{"formula": "CsZn4P3", "sg": "P4/mmm", "case": "Al substituting for Zn, 1 in 16", "xc": "HSE", "calculated width of the largest electronic gap close to E_F [eV]": 0.403, "calculated E_LUMO − E_HOMO [eV]": 0.000}
{"formula": "NaLiSiH6", "sg": "P312", "xc": "HSE", "calculated width of the largest electronic gap close to E_F [eV]": 3.440, "calculated E_LUMO − E_HOMO [eV]": 3.440}
{"formula": "α-K2ZnBr4", "sg": "P2_1/m", "case": "Cu at the Zn position, 12.5% Cu", "xc": "vdW-DF2", "calculated width of the largest electronic gap close to E_F [eV]": 2.798, "calculated E_LUMO − E_HOMO [eV]": 0.168}
{"formula": "monoclinic ordered Cd0.75Hg0.25Se", "sg": "Pm", "case": "P at the Se position (site 3 of 4), 25% P", "xc": "mBJ", "calculated width of the largest electronic gap close to E_F [eV]": 1.198, "calculated E_LUMO − E_HOMO [eV]": 0.000}
{"formula": "zircon-type LaVO4", "experiment": "LaVO4 (monoclinic monazite, P21/c): band gap = 3.5 eV (powder)", "xc": "TASK", "calculated width of the largest electronic gap close to E_F [eV]": 3.969, "calculated E_LUMO − E_HOMO [eV]": 3.969}
{"formula": "GaAlPAs", "sg": "P3m1", "xc": "GW (G₀W₀@r²SCAN)", "calculated width of the largest electronic gap close to E_F [eV]": 1.927, "calculated E_LUMO − E_HOMO [eV]": 1.927}
{"formula": "CdCN2", "sg": "R-3m", "case": "Mn substituting for Cd, 12.5% Mn", "xc": "DSH", "calculated width of the largest electronic gap close to E_F [eV]": 4.267, "calculated E_LUMO − E_HOMO [eV]": 4.267, "total spin magnetic moment of the cell [μ_B]": 5, "largest single-site spin moment (m_max) [μ_B]": 4.593}
{"formula": "rhombohedral RbLi2YCl6", "sg": "R-3", "case": "neutral Li self-interstitial, 40-atom cell", "xc": "HSE", "calculated width of the largest electronic gap close to E_F [eV]": 6.293, "total spin magnetic moment of the cell [μ_B]": 1, "largest single-site spin moment (m_max) [μ_B]": 0.045}
{"formula": "ScAg3As2O7N", "sg": "Cm", "case": "close pair", "xc": "optPBE-vdW", "remark": "doubtful", "calculated width of the largest electronic gap close to E_F [eV]": 0.599}
{"formula": "monoclinic CuAsO4", "sg": "C2/c", "case": "neutral vacancy on the Cu sublattice, 36-atom cell", "xc": "DSH", "remark": "doubtful: the cells may be in different spin or electronic states, so their differences needn't come from the stated change", "calculated width of the largest electronic gap close to E_F [eV]": 1.624, "calculated E_LUMO − E_HOMO [eV]": 0.960}
{"formula": "pyrite-type RuS2", "case": "As at the S position, 1 in 16", "experiment": "undoped RuS2 (laurite, Pa-3): band gap = 1.4 eV (approximate value)", "xc": "LAK", "calculated width of the largest electronic gap close to E_F [eV]": 0.872, "calculated E_LUMO − E_HOMO [eV]": 0.000}
{"formula": "monoclinic KLaGeSe4", "sg": "P2_1", "case": "Cl at the Se position (site 4 of 4), 1 in 16", "xc": "HSE", "calculated width of the largest electronic gap close to E_F [eV]": 1.803, "calculated E_LUMO − E_HOMO [eV]": 0.000}